First-principles data

Q: What does HSE06 hybrid DFT give for trigonal CoRu₇W₂ (P3m1) (+6.75% shear strain between [1-100] and [0001])?
A: The calculated band gap is 0.00 eV.

Q: What does PBEsol+DMFT give for cubic perovskite BaNbO3 (Pm-3m) (-2% biaxial strain in the (110) plane)?
A: The calculated band gap is 0.00 eV.

Task: estimate the SCAN result for tetragonal AlAuTeSe (P4mm) (at 8 GPa).
Answer: calculated band gap 0.00 eV

Q: What does HSE12s give for tetragonal zirconium monosulfide (ZrS) (P4/nmm) (-2% uniaxial strain along [100])?
A: The calculated band gap is 0.00 eV.
In the lab, unstrained ZrS (NaCl type, Fm-3m) shows a band gap of 0 eV (a metal, no gap).

Task: estimate the GGA-PBEsol result for 33R-silicon carbide (R3m) (+1.2% biaxial strain in the (10-10) plane).
Answer: calculated band gap 1.70 eV
Experiment gives unstrained SiC (33R, R3m) a band gap of 3.0 eV (4.2 K).

Q: What does HSE06+D3(BJ) give for hexagonal Bi₂Ge₃O₉ (P6₃/m) (-2.4% biaxial strain in the (11-20) plane)?
A: The calculated band gap is 4.45 eV.

Q: What does r2SCAN meta-GGA give for SnPtS4 (P-4m2) (+1% uniaxial strain along [001])?
A: The calculated band gap is 1.59 eV.

Q: What does HSE06 hybrid DFT give for rhombohedral SnSc₈P₆ (R-3) (at 1.5 GPa)?
A: The calculated band gap is 0.00 eV.

Task: estimate the r²SCAN0 result for tetragonal Mg₂K₃F₇ (I4/mmm) (-3% biaxial strain in the (001) plane, other dimensions held).
Answer: calculated band gap 10.72 eV

Task: estimate the GW (G0W0@HSE06) result for Ga4Al3NAs6 (R3m) (on the lattice of Ga4Al3NP6).
Answer: calculated band gap 0.95 eV

Task: estimate the GGA-PBEsol result for trigonal Al₃Co₂ (P-3m1) (+1% biaxial strain in the (11-20) plane).
Answer: calculated band gap 0.00 eV

Task: estimate the HSE06 hybrid DFT result for cubic AgRb₂AsF₆ (Fm-3m).
Answer: calculated band gap 3.74 eV

Q: What does r2SCAN meta-GGA give for BaYLiSe3 (Cmcm)?
A: The calculated band gap is 1.91 eV.

Task: estimate the HSEsol result for La4Fe4AlGa (C2).
Answer: calculated band gap 0.00 eV

Q: What does rev-vdW-DF2 give for Hf2TaSe4Te2 (C2/m) (+1.5% shear strain between [010] and [001])?
A: The calculated band gap is 0.00 eV.

Q: What does HLE17 give for monoclinic Au₃AlO₆ (C2/m)?
A: The calculated band gap is 0.92 eV.

Task: estimate the HSE06 hybrid DFT result for tetragonal In₅CuYb (P4/mmm) (remark: 4f levels left out).
Answer: calculated band gap 0.00 eV

Q: What does HSE06 hybrid DFT give for orthorhombic titanium oxybromide (TiOBr) (Pmmn)?
A: The calculated band gap is 0.00 eV.
Experiment gives TiOBr (Pmmn) an optical gap of 2.0 eV (roughly, between 4 and 300 K, by optical transmittance, on a single crystal).

Q: What does HSE06 hybrid DFT give for TaSnPtS6 (P3m1)?
A: The calculated band gap is 0.00 eV.

Task: estimate the HSE06 hybrid DFT result for CaLa2TiO6 (R-3).
Answer: calculated band gap 4.96 eV

Q: What does AM05 give for monoclinic SnBa₅S₆ (C2/m)?
A: The calculated band gap is 2.08 eV.

Q: What does HSE12s give for rhombohedral Ag₃Sr (R-3m)?
A: The calculated band gap is 0.00 eV.

Task: estimate the DFT-LDA result for orthorhombic C₆H₆O₇ (P2₁2₁2₁) (at 1 GPa).
Answer: calculated band gap 4.25 eV

Task: estimate the GGA-PBEsol result for Y4Ga5Ge (C2/m).
Answer: calculated band gap 0.00 eV